Simulation summary

Al at the Ni position in CuAl2-type NiTa<sub>2</sub> (I4/mcm) (on 1 of 8 sublattice sites) was studied in r2SCAN, where its energy of substitution equals 0.38 eV.
Within MS0, the (001) IrMoTi3 surface (Cmcm, No. 63) (8.8 Å film) (remark: doubtful: it includes the strain energy of another functional's geometry) is found to have a surface energy σ of 2.43 J/m².
Within HSE06, a neutral Mn antisite on the Hf site in Pd<sub>9</sub>MnHf<sub>2</sub> (P4/mmm) (24-atom host supercell) is found to have a density of states within about 0.4 eV of the Fermi energy of 0.414 states/eV per atom, a spin polarization near the Fermi level of -4.48 %, a net spin magnetization integrated over the cell of 13.83 μ_B and a maximum spin magnetic moment on a single atom of 4.525 μ_B.
The (110) face of La<sub>2</sub>Sb (Pnma) (8.1 Å thick layer) was studied in vdW-DF3-opt2 (remark: doubtful: it includes the strain energy of another functional's geometry), where its surface energy σ equals 0.92 J/m².
A neutral O vacancy (next to 2 H) in H2NiSeO5 (C2/c) (36-atom cell) was studied in PBEsol+DMFT, where its largest long-lived d-shell local moment in the paramagnetic state equals 1.870 μ_B and its instantaneous d-shell moment (maximum over sites) equals 1.907 μ_B.
A neutral vacancy on the Y sublattice (next to 2 N and 4 O) in Y<sub>3</sub>NO<sub>3</sub> (R-3m) (28 atoms per supercell, pure elements as reference) was studied in r2SCAN, where its E<sub>f</sub> equals 9.83 eV.
Within r²SCAN+SOC, As at the Ge position (site 6 of 8) in SnGe<sub>2</sub> (Cm) (on 1 of 24 sublattice sites) (remark: doubtful: it includes the strain energy of another functional's geometry) is found to have an energy of substitution of 0.45 eV.
Within HSE06, a neutral Ga vacancy in Cu2GaAlO4 (Pmma) (32-atom cell) is found to have a calculated largest eigenvalue gap in the neighborhood of the Fermi level of 1.379 eV, a calculated energy of the lowest unoccupied state relative to the highest occupied state of 0.000 eV, a net spin magnetization integrated over the cell of 3 μ_B and a maximum spin magnetic moment on a single atom of 0.294 μ_B. In the lab, undoped CuAl0.5Ga0.5O2 (alloy, R-3m) shows a band gap of 2.84 eV (optical absorption).